Calculated properties

With hybrid DFT (HSE06), we obtain for Cr₂N in No. 60 an electronic density of states near the Fermi level (within about 0.4 eV) of 0.660 states/eV per atom.
Calculations on Co₄Ni in No. 71 (+1% biaxial strain in the (100) plane) with vdW-DF-cx yield an electronic density of states near the Fermi level (within about 0.2 eV) of 1.116 states/eV per atom, a spin polarization around the Fermi energy of -71.81 % and a largest atomic spin magnetic moment of 1.601 μ_B.
Calculations on CsNa₂SbSe₄ in No. 121 (-0.8% uniaxial strain along [100]) with mBEEF yield an electron effective mass of 1.06 m0.
With r2SCAN+D3(BJ), we obtain for GeH₈ in No. 119 (at 1 GPa) (remark: doubtful: two programs disagree under rev-vdW-DF2) a direction-averaged hole mass mh (harmonic mean) of 2.102 m0.
Calculations on CuCa2GaTe4 in I-42m with hybrid DFT (HSE06) yield a computed direct band gap of 1.769 eV.
Calculations on Ni₂Pt in No. 164 with DFT (LDA) yield a computed energy band gap of 0.0 eV.
With DFT-PBEsol, we obtain for V₄GaPb in No. 123 a spectral reflectance at 589 nm of 50.90 %, a 589 nm refractive index of 4.109, a 193 nm refractive index of 1.463 and an imaginary part of the refractive index at 193 nm of 2.495.
With LAK, we obtain for SrPbO3 in Imma (remark: doubtful: it includes the strain energy of another functional's geometry) an E_f of -1.9 eV atom⁻¹. When SrPbO3 (Pnma) is measured, the formation enthalpy is -949.4 kJ/mol (powder, 298.15 K, isoperibol solution calorimetry in 6M HCl).
With DFT (r2SCAN), we obtain for Ag5Li3 in P4/mmm (at 9 GPa) a ΔV/V0 of -14.92 %.
Calculations on K2PbCd2Te4 in C2/m with B1WC yield a computed direct band gap of 2.158 eV.
With DFT (r2SCAN), we obtain for Ta₉S₈ in No. 1 an electronic density of states near the Fermi level (within about 0.4 eV) of 0.388 states/eV per atom.
Calculations on Mo₂IrPt₅ in No. 38 (-2% biaxial strain in the (001) plane) with SOGGA yield a volume of 14 Å³/atom.